{"formula": "ordered ZnTe0.8S0.2", "sg": "Imm2", "xc": "r2SCAN+rVV10", "density [g/cm³]": 5.52, "decomposition energy (negative if stable) [meV per atom]": 30, "cohesive energy per atom [eV atom⁻¹]": 2.74}
{"formula": "Al16ZnSr7Si16O64", "sg": "P1", "xc": "DFT-LDA", "total magnetic moment per atom [Bohr magnetons per atom]": 0.0}
{"formula": "D03 Ta3W", "sg": "Fm-3m", "case": "(210) surface", "xc": "r2SCAN+rVV10", "E_surf [J m-2]": 3.4}
{"formula": "orthorhombic SiAs2", "sg": "Pbam", "case": "H in an interstitial position", "xc": "the study of a defect in DD-RSH-CAM (with r2SCAN+rVV10's lattice and size correction)", "DD-RSH-CAM acceptor ionisation energy of the defect, measured from the valence band edge [eV]": 0.95, "depth of the deepest CTL from the closest band edge (DD-RSH-CAM functional) [eV]": 0.64, "Hi donor transition level below the CBM, calculated with DD-RSH-CAM [eV]": 0.64, "H⁺ interstitial formation energy for EF at the top of the valence band (DD-RSH-CAM, chemical potential set by H2 gas) [eV]": 0.77}
{"formula": "Ta6BaK4Si4O26", "sg": "Amm2", "xc": "r2SCAN meta-GGA", "average volume per atom [Å^3/atom]": 14}
{"formula": "GeAsTe2", "sg": "P4/mmm", "case": "interstitial S", "xc": "r2SCAN+rVV10", "remark": "for that concentration alone, with the framework broken", "interstitial sulfur binding energy [eV]": -0.77}
{"formula": "ordered CdSe0.2S0.8", "sg": "R3m", "case": "(01-120) face", "xc": "HSE06, as a correction to r2SCAN+rVV10", "IP (HSE06, most stable facet) [eV]": 6.23, "E_vac − EC (HSE06) [eV]": 4.46}
{"formula": "RhSc3O", "sg": "Cmcm", "case": "S in an interstitial position", "xc": "r2SCAN meta-GGA", "remark": "with one O atom pushed out of its site", "ΔV_rel(S_i) [Å³]": 27.3}
{"formula": "Zr4SiAs", "sg": "Pmc21", "case": "(010) face", "xc": "r2SCAN meta-GGA", "E_surf [J m-2]": 1.5}
{"formula": "Ru2LaB2", "sg": "Fddd", "xc": "r2SCAN meta-GGA", "total magnetic moment per atom [Bohr magnetons per atom]": 0.0}
{"formula": "Ge2Te3", "sg": "P-31m", "xc": "rev-vdW-DF2", "total magnetic moment per atom [Bohr magnetons per atom]": 0.0}
{"formula": "RhNi2S4", "sg": "Imma", "xc": "r2SCAN meta-GGA", "modulus of rigidity (G) [GPa]": 48, "modulus of elasticity [GPa]": 123}
{"formula": "Ru2ZrY", "sg": "P4/mmm", "case": "(110) face", "xc": "r2SCAN meta-GGA", "E_surf [J m-2]": 2.0}
{"formula": "UPb2O5", "sg": "C2/c", "case": "(110) face", "xc": "r2SCAN+rVV10", "semi-local DFT electron affinity (EA) [eV]": 4.06, "semilocal IP [eV]": 5.86}
{"formula": "tetragonal HfSrO3", "xc": "HSE06 hybrid DFT", "theoretical lowest direct bandgap [eV]": 5.79, "density [g/cm³]": 7.62, "decomposition energy (negative if stable) [meV per atom]": 8, "lab value": "HfSrO3 (Pnma): band gap 6.1 eV (film, spectroscopic ellipsometry); HfSrO3 (perovskite): density 7.74 g/cm³ (from unit-cell volume)"}
{"formula": "Ho2O2Se", "sg": "P-3m1", "xc": "r2SCAN meta-GGA", "average volume per atom [Å^3/atom]": 17, "lab value": "volume 16.98 Å³/atom (diffraction)"}